First-principles data

Q: What does r²SCAN give for Ca3GeO (space group Imma)?
A: The calculated largest eigenvalue gap in the neighborhood of the Fermi level is 0.389 eV and the calculated gap between the highest occupied and lowest unoccupied levels is 0.389 eV.
Experiment gives Ca3GeO (Imma) an optical gap of 0.8 eV (from a Tauc plot for a direct gap, at room temperature, by diffuse reflectance, on a pressed powder).

Task: estimate the MACE-MPA-0 (machine-learned potential) result for Mg2Zn (space group C2/m).
Answer: volume per atom 20 A^3/atom

Q: What does r²SCAN give for Al6SbPAs4 (space group Cm)?
A: The calculated band gap is 1.6 eV.

Task: estimate the GGA-PBEsol result for the (110) NiCoSe4 surface (space group P2/m) (11.6 Å film).
Answer: WF 4.9 eV

Q: What does GGA-PBE give for the (010) MnP-type nickel monogermanide surface (3.5 Å film)?
A: The density of states within about 0.4 eV of the Fermi energy is 0.658 states/eV per atom.

Task: estimate the GGA-PBEsol result for the (10-10) surface of ZrTi2N3 (space group P-3m1) (10.6 Å film).
Answer: density of states within about 0.2 eV of the Fermi energy 0.470 states/eV per atom

Q: What does GGA-PBE give for the (100) surface of Zn3STe2 (space group I-4m2) (6.3 Å film)?
A: The mean nearest-neighbor separation is 2.478 angstrom, the film thickness t from the outermost nuclear positions is 4.747 angstrom and the shortest interatomic distance d_min is 2.316 angstrom.

Task: estimate the GGA-PBE result for Sr incorporated on the K sublattice (SrK) (site 2 of 3) in K5Cl4Br (space group R-3m) (20% Sr) (remark: doubtful).
Answer: average distance from the dopant site to its 6 nearest neighbors 3.305 angstrom and ΔV_atom/V_atom -0.716 %

Q: What does GGA-PBEsol give for the (11-20) TaSiC2 surface (space group P6_3mc) (4.8 Å film)?
A: The WF is 4.3 eV.

Task: estimate the vdW-DF result for a nanosheet of tungsten(IV) sulfide (WS2) (space group P6_3/mmc) (1 layer).
Answer: calculated direct band gap 1.716 eV
As measured, WS2 (P63/mmc) has a smallest direct gap of 1.97 eV (roughly, as the A exciton's energy, at an unstated temperature, by spectroscopic ellipsometry, on exfoliated multilayer flakes).

Q: What does HSE06@PBE give for rutile MgF2 (space group P42/mnm)?
A: The calculated band gap is 9.5 eV.
As measured, it has a band gap of 12.0 eV.

Q: What does SCAN give for B incorporated on the Al sublattice (BAl) (next to 9 Al and 3 Cu) in Al3Cu (space group C2/m) (1 in 27)?
A: The density of states within about 0.4 eV of the Fermi energy is 0.350 states/eV per atom.

Task: estimate the LDA result for Cd incorporated on the Al sublattice (CdAl) (site 1 of 4) in Al8Ni4Co3Rh (space group P4/mmm) (6.25% Cd).
Answer: lattice constant a 2.827 angstrom, lattice constant c 23.19 angstrom, average distance from the dopant site to its 14 nearest neighbors 2.704 angstrom and ΔV_atom/V_atom 1.568 %

Task: estimate the GGA-PBEsol result for the (110) surface of elemental silicon (Si) (5.8 Å film, hydrogen-capped).
Answer: electron affinity (EA) 3.4 eV

Task: estimate the GGA-PBE result for the (001) surface of reidite (zirconium(IV) silicate) (space group I4_1/a) (13.3 Å film).
Answer: electron affinity (EA) 3.4 eV

Task: estimate the r²SCAN result for TaNbC2 (space group R-3m).
Answer: lattice constant a 3.161 angstrom, lattice constant c 15.51 angstrom, theoretical density 11.06 g/cc, mean nearest-neighbor separation 2.229 angstrom and shortest interatomic distance d_min 2.223 angstrom